First-principles data

crystal & symmetry & system & theory & remark & result & expt. \\
\hline
tetragonal BMg$_{3}$N$_{3}$ & No. 123 & [110] axis strained uniaxially by -2.4% & DFT (PBEsol) & without LO-TO splitting & maximum zone-center phonon frequency (no LO-TO splitting) 1746 1/cm & - \\
monoclinic Mo$_{2}$S$_{4}$Te$_{2}$W & No. 8 & [010] axis strained uniaxially by -1% & r2SCAN+D3(BJ) & - & lowest zone-center optical phonon frequency (negative if imaginary) 90.74 1/cm & - \\
cubic AuBeLiZr & No. 216 & - & PBEsol+SOC & - & theoretical minimum direct band gap 0.804 eV & - \\
rhombohedral Cd$_{2}$Ti$_{3}$ & No. 166 & - & PET-OMat-S (machine-learned potential) & without LO-TO splitting & maximum zone-center phonon frequency (no LO-TO splitting) 206 1/cm & - \\
SnSi2Ge3 & I-4m2 & - & DFT (PBEsol) & without LO-TO splitting & maximum zone-center phonon frequency (no LO-TO splitting) 383 1/cm & - \\
Na3Ta2BiO9 & P-3m1 & - & DFT (PBEsol) & without LO-TO splitting & maximum zone-center phonon frequency (no LO-TO splitting) 919 1/cm & - \\
monoclinic Cd$_{2}$S$_{3}$SeSn$_{2}$ & No. 8 & - & DFT (PBEsol) & - & VRH shear modulus G 26.93 GPa; polycrystalline Young's modulus (Hill) 70.97 GPa; Poisson's ratio ν$_{H}$ in the Hill approximation 0.318; speed of sound (longitudinal, polycrystalline) 4.125 km s⁻¹; transverse sound velocity v$_{t}$ of the polycrystalline aggregate 2.131 km s⁻¹; elastic-constant Debye temperature T$_{D}$ 252.3 K & - \\
NiAs-type PtSn & - & - & HSE06 hybrid DFT & - & enthalpy of formation -0.71 eV per atom & formation enthalpy = -117 kJ/mol (give or take 0.022, at 298 K, by direct calorimetry) \\
cubic InLiPdTi & No. 216 & - & PET-OMAD-S (machine-learned potential) & - & atomic volume 15.6 A^3/atom & - \\
tetragonal CuSb$_{2}$Te$_{2}$Tl$_{3}$ & No. 115 & - & r2SCAN+SOC & - & theoretical bandgap 0.00 eV & - \\
Ga4Al3N3Sb4 & R3m & - & r2SCAN meta-GGA & without LO-TO splitting & maximum zone-center phonon frequency (no LO-TO splitting) 730 1/cm & - \\
rhombohedral Ca$_{2}$PdZn$_{3}$ & No. 166 & - & MACE-MPA-0 (machine-learned potential) & - & VRH shear modulus G 24.88 GPa; polycrystalline Young's modulus (Hill) 64.86 GPa; elastic tensor component C$_{11}$ 83.25 GPa; elastic tensor component C$_{12}$ 37.12 GPa; elastic tensor component C$_{13}$ 39.91 GPa; elastic tensor component C$_{33}$ 95.39 GPa & - \\